Simulation summary

formula; symmetry; case; theory; result; observed
Ga2S3; R-3c; -; HSEsol; calculated E_gap 1.6 eV; Ga2S3 (monoclinic, Cc): band gap 3.05 eV (single crystal, 300 K, thermoreflectance)
ordered Ge0.5Si0.5C; P-4m2; uniaxial strain ε = +0.5% along [001]; PBEsol; "longitudinal acoustic velocity (polycrystalline average) 9.544 km/s; polycrystalline transverse sound velocity 5.984 km/s; elastic Debye temperature θD 879.3 K"; -
Ga2AlPSb2; I-4m2; -; PBE+D4; ΔHf -0.1 eV/atom; -
GaSbBP3; P3m1; -; PET-OMat-S (machine-learned potential); V/N 20 Å^3/atom; -
ordered Mg0.25Zn0.75O; Cm; -; PET-OMAD-S (machine-learned potential); bulk modulus B0 135 GPa; -
Al3P2As; P3m1; -; HSE06@PBE; calculated E_gap 2.0 eV; -
CdZnSeTe; R3m; on the lattice of HgZnSeTe; HSE06; calculated minimum direct band gap 0.840 eV; -
AgSn3; P-6m2; -; optB88-vdW; ΔHf 0.1 eV/atom; -
HfTiN2; P-6m2; -; PBEsol; "elastic stiffness c33 605.9 GPa; elastic stiffness c44 107.3 GPa; direction-averaged ωp 4.350 eV; ħω_p,ab 3.390 eV; free-carrier plasma energy in the c direction 5.812 eV; orientationally averaged ρλ figure of merit 14.50 10⁻¹⁶ Ω m²"; -
L12 Pt3Y; Pm-3m; -; PBEsol; "λe-ph 0.280; electron mean free path (EMFP) at 300 K 10.76 nm"; -
TiHfCO; P4/mmm; -; SevenNet-0 (machine-learned potential); V/N 11 Å^3/atom; -
ordered In0.25Al0.75As; P-43m; -; PET-MAD-S 1.6 (machine-learned potential); "average lattice thermal conductivity at 300 K 28.17 W/m·K; average κL at 300 K (isotopically pure) 28.24 W/m·K"; -